Simulation summary

YIrH6 in R-3m, rhombohedral by r2SCAN meta-GGA -> net moment 0.00 μB per atom
BaSm2Te4 in Pnma, orthorhombic by r²SCAN+rVV10 -> density 6.16 g/cm³, energy above competing phases -20 meV/atom
CrB2 in R-3m by GGA-PBE -> calculated band gap 0.00 eV [measured: CrB2 (P6/mmm): band gap = 0 eV (a metal, no gap)]
Nd2CrN3 in Immm, orthorhombic by GGA-PBE -> shear modulus 101.4 GPa, Young's modulus 250 GPa
KLiUF8 in I-4, tetragonal by r²SCAN+U -> density 4.35 g/cm³, energy above competing phases 24 meV/atom
YCuSe2 in P2_1/c, monoclinic by r²SCAN+D4 -> density 6.17 g/cm³, energy above competing phases 6 meV/atom [measured: YCuSe2 (trigonal, P-3): density = 5.57 g/cm³ (X-ray)]
calcium zinc oxysulfide in P3m1, trigonal by r2SCAN meta-GGA -> volume 17.2 Å³ per atom
RbBe3O2N in Amm2, orthorhombic by r²SCAN+rVV10 -> density 2.54 g/cm³, energy above competing phases 91 meV/atom, cohesive energy 5.24 eV/atom
ThMnNi4 in F-43m, cubic by r2SCAN meta-GGA -> density 10.15 g/cm³, cohesive energy 4.96 eV/atom, states at Fermi level 0.373 per eV per atom
YFe2 in P63/mmc by r2SCAN meta-GGA -> density 6.59 g/cm³, cohesive energy 4.44 eV/atom, states at Fermi level 0.989 per eV per atom
anhydrous magnesium perchlorate in P2_1/c, monoclinic by r2SCAN meta-GGA -> density 2.62 g/cm³, energy above competing phases 83 meV/atom, cohesive energy 2.99 eV/atom [measured: density = 2.6 g/cm³ (298 K)]
hexagonal Cs2AgCrCl6 by GGA-PBE -> calculated least direct gap 1.35 eV
B-type ytterbium sesquioxide by r2SCAN meta-GGA -> volume 13.0 Å³ per atom [measured: Yb2O3 (Ia-3): volume = 14.18 Å³/atom (diffraction)]
YbCuP in P-62m, hexagonal by r2SCAN meta-GGA -> calculated band gap 0.00 eV
RuReO4 in C2/m, monoclinic by r2SCAN meta-GGA -> volume 10.6 Å³ per atom
ThRu2 in Fd-3m, cubic, (100) face, same orientation, cut at a different position by r2SCAN meta-GGA -> surface energy 2.02 J/m²
Hf2Pd2InSb in I-42d by GGA-PBE -> energy of formation -0.64 eV per atom
BaBeO2 in Cmce by PBEsol ΔSCF, scaled to measurement -> energy of Ce³⁺'s lowest 4f-5d absorption 3.48 eV, energy of Ce³⁺'s 5d-4f emission 2.93 eV
Li3Rh5Ir4 in Imm2, orthorhombic by GGA-PBE -> net moment 0.00 μB per atom
elemental phosphorus in Pm-3m, cubic by DFT-LDA -> volume 14.1 Å³ per atom [measured: P (Cmce): volume = 19.03 Å³/atom (293 K, diffraction)]
Fe2Ir in I4/mmm, tetragonal by r2SCAN meta-GGA -> energy above competing phases 10 meV/atom
PtUTe in Imm2, orthorhombic by GGA-PBE -> volume 23.3 Å³ per atom
Ru4Si3Te in R3, rhombohedral, NM calculation by r2SCAN meta-GGA -> bulk modulus 131 GPa
NbSeSCl2 in Cm, monoclinic by r²SCAN+rVV10 -> exfoliation energy 15.2 meV/Å²